Calculated properties

According to DFT-PBE, ordered W₀.₂Mo₀.₈As₀.₆P₀.₄ [#8] ((010) in-plane biaxial strain of -1%) has a cell length a of 14.23 Å, a unit-cell parameter b of 3.335 Å, a cell parameter along the c axis of 6.563 Å, a crystal density of 9.158 g/cc, a mean NN distance of 2.475 Å and a smallest first-neighbour distance of molybdenum of 2.441 Å.

According to PBE+D3(BJ), Sn2GeSiO8 [P2/m] (-3% biaxial strain in the (001) plane, other dimensions held) has a calculated band gap of 2.34 eV.

At the DFT-r2SCAN level, a 2D sheet of Sn₂SiS₆ shows an IP of 6.92 eV.

According to WC, a 2D sheet of ordered ZrS₀.₅SeTe₀.₅ (+2% in-plane biaxial strain) has an energy difference ΔE with respect to the unstrained lattice of 6.861 meV/atom and an average in-plane stress σ2D (+ tensile, − compressive) of 1.411 N/m.

At the DFT-HSE06 level, PtSTe [#216] shows a calculated min. direct gap of 1.389 eV.

According to DFT-r2SCAN, Nb2Ti6Si7Ge [Pmmm] (at 2 GPa) has a calculated band gap of 0.00 eV.

According to SCAN, GaBP₂ [#156] (-2% [0001] uniaxial strain) has a calculated min. direct gap of 1.199 eV.

At the RPBE level, ZrTi₂N₃ [#164] (fixed ZrV₂N₃ cell) shows a density of states N(E) averaged over approximately EF ± 0.2 eV of 0.334 states/eV per atom.

At the DFT (LDA) level, FeCoNi2 [Pmm2] (+0.5% uniaxial strain along [001]) shows a density of states N(E) averaged over approximately EF ± 0.2 eV of 1.102 states/eV per atom, a mean Fermi speed of 2.501 10⁵ m/s, an electron spin polarization in an energy window around EF of -65.85 %, a maximum atom-resolved spin moment of 2.576 μ_B, an energy difference ΔE with respect to the unstrained lattice of 0.235 meV/atom and an axial stress under uniaxial loading (tensile positive) of 1.394 GPa.

At the DFT-PBEsol level, Ti₂TaNb₂N₅ [#12] ((010) in-plane biaxial strain of +1%) shows a calculated band gap of 0.00 eV.

According to PBE+D3(BJ), AgAsBr4 [C2/m] has a GH of 7.94 GPa, an E_Hill of 20.58 GPa and a polycrystalline Poisson's ratio ν (Hill average) of 0.296.

According to SevenNet-0+D3(BJ) (machine-learned potential), Sr2ZnTeO6 [C2/m] has an average volume per atom of 12.7 Å^3/atom.

At the GFN1-xTB (tight binding) level, SiC [#8] shows an average volume per atom of 11.5 Å^3/atom. Measurements on SiC (R3m) find a volume of 10.35 Å³/atom (diffraction).

According to DFT-PBEsol, Ta₃Ge₅ [#47] has a calculated band gap of 0.00 eV.

At the DFT-PBEsol level, HP3-SiS₂ (-4.5% [100] uniaxial strain) shows a lowest optical phonon frequency at Γ (imaginary shown as negative) of 114.7 cm⁻¹.

According to DFT-PBEsol, SnSiO4 [Cmmm] (-3% biaxial strain in the (100) plane) has a longest O–X distance (X = first-shell neighbor) of 2.219 Å and an out-of-plane strain normal to (100) of 1.482 %.

At the DFT-PBE level, HfTiVN3 [C2] shows an average volume per atom of 10.2 Å^3/atom.

At the DFT-PBEsol level, cubic AlP shows a relative energy vs. the wurtzite polymorph of -3.18 meV/atom.

According to DFT (LDA), ordered Sn₀.₂₅Si₀.₂₅Ge₀.₅ [#156] ((0001) in-plane biaxial strain of +2%) (remark: without LO-TO splitting) has a highest Γ-point phonon frequency of 348 cm⁻¹.

At the DFT-PBE level, Bi₃AlO₆ [#146] (+3% (0001) biaxial strain, out-of-plane dimension fixed) shows an energy difference ΔE with respect to the unstrained lattice of 16.89 meV/atom and a mean in-plane normal stress in the tension-positive convention of 5.911 GPa.

According to PET-MAD-S 1.6 (machine-learned potential), Ba₂BiTaO₆ [#148] ((0001) in-plane biaxial strain of -3%) has an average volume per atom of 15.3 Å^3/atom.

At the DFT (LDA) level, ordered Cd₀.₂₅Mg₀.₅Zn₀.₂₅S₀.₇₅Se₀.₂₅ [#8] shows an average electron effective mass of 0.17 m_e.

At the DFT-PBE level, ordered MgS₀.₆Se₀.₄ [#160] shows a crystal density of 2.544 g/cc, a mean NN distance of 2.488 Å, a cell length a of 4.116 Å, a cell parameter along the c axis of 50.13 Å and an average distance from the Mg site to its 4 nearest neighbors of 2.517 Å.

At the DFT-PBEsol level, InAl5As6 [Pmm2] shows a mh* (harmonic average over directions) of 0.375 m_e, a GH of 37.14 GPa, an E_Hill of 94.53 GPa, a polycrystalline Poisson's ratio ν (Hill average) of 0.273 and a HV (empirical estimate) of 5.607 GPa.